First-principles data

Compound	Symmetry	Case	Method	Remark	Result	experiment
CsOsF6	R-3m	-	OFR2	-	computed Eg 1.4 eV	-
AgSbTe2	Cmmm	-	r2SCAN	doubtful	mean Fermi velocity ⟨vF⟩ 7.938 10⁵ m/s	-
Co3Mn	P6_3/mmc, hexagonal	+1% biaxial strain parallel to (0001)	r2SCAN	-	net magnetic moment μ 2.2 Bohr magnetons per atom	unstrained Co0.75Mn0.25 (alloy, Fm-3m): saturation moment per atom 0.5 μB (magnetisation)
LiAg2InCl6	R3	-	PBEsol	-	directionally averaged hole effective mass (harmonic mean) 2.823 m0	-
Al3PtTi2	P6_3/mmc, hexagonal	+3% equibiaxial strain in (0001), other strain components zero	PBEsol	-	computed Eg 0.0 eV	-
Ba2GaO3Br	P4/nmm	at 9 GPa	PET-OMat-S (machine-learned potential)	-	mean atomic volume 17 Å³ per atom	-
ReSnNb2Se8	Cm, monoclinic	uniaxial [010] strain of +2.25%	r2SCAN+rVV10	-	cell length a 12.96 angstrom; lattice constant b 3.521 angstrom; c lattice constant 12.24 angstrom; density 6.768 g/cm^3; nearest-neighbor distance averaged over all atoms 2.580 angstrom; minimum first-shell distance around Se 2.498 angstrom	-
AlAu3Sr2Ge4	P-4m2, tetragonal	-	WC	-	DOS near EF (about ±0.2 eV) 0.311 states/eV per atom	-
SrLaVO4	Cmcm	-	HISS	doubtful: it includes the strain energy of another functional's geometry	total-energy difference E − E(ordered I4mm) 8.400 meV atom⁻¹	-
titanium ditelluride (TiTe2)	P6_3mc, hexagonal	-	MS-B86bl	-	DOS near EF (about ±0.2 eV) 0.439 states/eV per atom	-
ε-niobium mononitride	P6_3/mmc, hexagonal	P = 6 GPa	r2SCAN	-	DOS near EF (about ±0.2 eV) 0.531 states/eV per atom	-
Au6Pd2Ru	Immm, orthorhombic	-	GAM	doubtful	DOS near EF (about ±0.2 eV) 0.801 states/eV per atom; largest on-site spin moment 2.208 μ_B	-
Ga3AgEu	I4mm, tetragonal	-	SCAN+rVV10	not the ground state	mean atomic volume 20 Å³ per atom	-
Al2Ga3P4As	R3m, rhombohedral	-	SevenNet-0 (machine-learned potential)	-	single-crystal elastic constant C44 27.11 GPa; Poisson's ratio (Voigt–Reuss–Hill average) 0.322; Vickers hardness (empirical model) 4.583 GPa; longitudinal wave velocity of the polycrystalline aggregate 5.668 km s⁻¹; transverse acoustic velocity vT in polycrystalline form 2.905 km s⁻¹; Debye temperature (elastic) 349.3 K	-
MgHg2Hf3Ti3Ag3	Cmm2	+1% uniaxial strain along [010]	r2SCAN	-	largest Mg–ligand distance in the first coordination shell 3.115 angstrom; average transverse strain -0.381 %	-
C6H23N3NiO7S	P-1, triclinic	-	PBEsol+SOC	-	largest on-site spin moment 1.532 μ_B; largest absolute orbital contribution to an atom's magnetic moment 0.135 μ_B	-
Ti2WSe6	P-6m2, hexagonal	-	r2SCAN	-	DOS near EF (about ±0.2 eV) 0.257 states/eV per atom	-
InLi2Pr	Fm-3m, cubic	-	PBEsol+SOC	-	net magnetic moment μ 0.5 Bohr magnetons per atom	-
PbGe9	I-4m2, tetragonal	-	r2SCAN	-	mean atomic volume 24 Å³ per atom	-
RhRuSr2O6	R-3, rhombohedral	-	mBEEF	doubtful: it includes the strain energy of another functional's geometry	E_form -2.0 eV per atom	-
CI2Se4	Pna2_1, orthorhombic	P = 6 GPa	rVV10	-	mean atomic volume 25 Å³ per atom	-
Ni3Mo	P6_3/mmc, hexagonal	-	GAM	-	mean atomic volume 12 Å³ per atom	Ni3Mo (Pmmn): volume 11.90 Å³/atom (diffraction)
Chevrel-phase Mo3S4	-	P = 9 GPa	HSEsol	-	computed Eg 0.0 eV	Mo3S4 (Mo6PbS8 type, R-3) at ambient pressure: band gap 0 eV (a metal, no gap)
FeMnK2C6N6	Fm-3m, cubic	-	PBEsol	-	E_form -0.1 eV per atom	-
GaAg2Au2	C2/c, monoclinic	-	SevenNet-l3i5 (machine-learned potential)	-	mean atomic volume 18 Å³ per atom	-
TiLi2Ag2S4	I-42m, tetragonal	-	PBE0	-	computed minimum vertical band gap 3.911 eV; median ħω of optical transitions 6.661 eV	-
ZrHfAsP	P-6m2, hexagonal	-	TM	-	DOS near EF (about ±0.2 eV) 0.243 states/eV per atom	-
SiBr3At	Pmn21	-	PET-MAD-S 1.6+D3(BJ) (machine-learned potential)	-	frequency of the lowest Γ-point optical mode (negative values denote imaginary frequencies) 20.69 cm^-1	-
CuFeBr2I2	P1	-1% biaxial strain in the (010) plane	r2SCAN	-	average electron effective mass 5.01 m0	-
Y6AsS4	Cmcm, orthorhombic	in the Sc6AsS4 lattice	r2SCAN	-	DOS near EF (about ±0.4 eV) 0.471 states/eV per atom	-
Zn3HgSTe3	R3m, rhombohedral	-	PBE0-1/3	-	computed Eg 1.7 eV	-
Bi2InAu2Ag	P-4m2, tetragonal	in the AgAu2InSb2 lattice	LDA	-	DOS near EF (about ±0.2 eV) 0.367 states/eV per atom	-